Calculated properties

Crystal & Space group & Case & Functional & Result & lab value \\
\hline
EuRhSn2 & Cmcm & - & r2SCAN meta-GGA & largest atomic moment 6.79 μB; magnetisation 0.87 T; size of the spin polarisation at Fermi level 32 %; lead of parallel spins over the best other order 2 meV per magnetic atom & - \\
Hf$_2$SiO$_6$ & I-42m & - & PBE0 & volume 11.2 Å³ per atom & - \\
Sb$_2$O$_5$ & C2/c & - & r2SCAN meta-GGA & magnetic moment 0.00 μB per atom & - \\
KNaCdTe$_2$ & P-1 & - & DFT (PBE) & bulk modulus 14 GPa & - \\
Sr$_3$ScAlP$_4$ & C2 & - & r2SCAN meta-GGA & computed band gap 1.83 eV & - \\
CuAuCl4 & Pccm & - & r2SCAN+D4 & formation energy -0.56 eV per atom & - \\
MnSe & P4/nmm & - & HSE06 hybrid DFT & volume 27.3 Å³ per atom & MnSe (P63mc): volume 24.70 Å³/atom (diffraction) \\
Eu$_2$OBr$_2$ & Ibam & - & DFT (PBE) & largest atomic moment 6.61 μB; magnetisation 1.21 T; size of the spin polarisation at Fermi level 100 %; lead of parallel spins over the best other order 4 meV per magnetic atom & - \\
SrMn$_4$Bi$_5$ & P-6m2 & - & r2SCAN meta-GGA & density 8.35 g/cm³; energy above competing phases 62 meV/atom; cohesive energy 2.82 eV/atom; states at Fermi level 0.24 per eV per atom & - \\
Zr2As & P4/nmm & - & r2SCAN meta-GGA & density 7.19 g/cm³; energy above competing phases 66 meV/atom; cohesive energy 5.73 eV/atom; states at Fermi level 0.48 per eV per atom & - \\
CsNi(CN)$_2$Cl & I4/mmm & - & r2SCAN meta-GGA & magnetic moment 0.00 μB per atom & - \\
LiBe(CO$_3$)F & R3 & - & r2SCAN meta-GGA & density 1.89 g/cm³; energy above competing phases 16 meV/atom; cohesive energy 5.56 eV/atom & - \\
KAuTe & Pmma & - & rev-vdW-DF2 & magnetic moment 0.00 μB per atom & - \\
Li$_3$BiO$_4$ & I4/mmm & - & r2SCAN meta-GGA & density 6.15 g/cm³; cohesive energy 3.95 eV/atom & - \\
LiWS2 & P-1 & no spin & r2SCAN meta-GGA & formation energy -0.97 eV per atom & - \\
Ba$_2$Ca$_3$Y$_4$O$_{11}$ & C2/m & - & DFT (PBE) & formation energy -3.16 eV per atom & - \\